Q: What does HSE06@PBE give for hexagonal CdTe (-3% equibiaxial strain in (0001), other strain components zero)?
A: The theoretical energy gap is 1.41 eV.
When CdTe (P63mc) is measured, the band gap is 1.47 eV (film, UV-Vis absorption).